We ran GGA-PBEsol on B20 MnSi and found that its volume is 11.3 Å³/atom. Measurements on MnSi (P213) find a volume of 11.84 Å³/atom (diffraction).
When PbHg4S5 in Imm2 (+1% biaxial strain in the (100) plane) is calculated with GGA-PBE, the volume is 28.9 Å³/atom.
When La₂TiFeO₆ in #123 is calculated with GGA-PBE, the volume is 12.2 Å³/atom.
When chalcopyrite BeGeP₂ (+1.5% strain applied along the [001] axis) is calculated with SCAN, the volume is 17.6 Å³/atom.